Q: What does r2SCAN give for Ho6ScSe8 in Fm-3m?
A: The shear modulus is 46 GPa and the Young's modulus is 115 GPa.

Q: What does r2SCAN give for a (001) slab of YRh4Ge2 in Pnma?
A: The work function is 4.3 eV.

Task: estimate the HSE06 result for cubic spinel CuIn5S8.
Answer: calculated band gap 1.1 eV
When CuIn5S8 (alloy, Fd-3m) is measured, the band gap is 1.3 eV (optical absorption).

Task: estimate the r2SCAN+rVV10, calibrated result for CaCu3Fe2Sb2O12 in Pn-3.
Answer: isomer shift of ¹²¹Sb 7.95 mm/s

Task: estimate the r2SCAN+rVV10 result for a (11-1) slab of Fe5B2 in C2/c.
Answer: work function 4.4 eV

Q: What does AMSET without the carriers' screening of phonons (r2SCAN's bands fitted to HSE06's, with spin-orbit coupling) give for CdAlBiTe in R3m?
A: The mobility of holes at 600 K by AMSET is 303 cm²/(V s), the peak power factor with holes at 600 K by AMSET is 12.5 μW/(cm K²), the Seebeck coefficient with 10¹⁹ holes per cm³ at 600 K by AMSET is 203 μV/K, the peak figure of merit with holes at 600 K for an assumed lattice is 0.47, the mobility of holes at 600 K by AMSET along the second-best axis is 434 cm²/(V s) and the rate at which polar phonons scatter holes in the pure crystal at 600 K is 30.1 per ps.

Q: What does r2SCAN+rVV10 give for a (110) slab of Ba3Sc(CO3)F7 in Cmcm?
A: The surface energy is 0.6 J/m².

Task: estimate the PBEsol result for AgCd7 in P-6m2.
Answer: calculated band gap 0.0 eV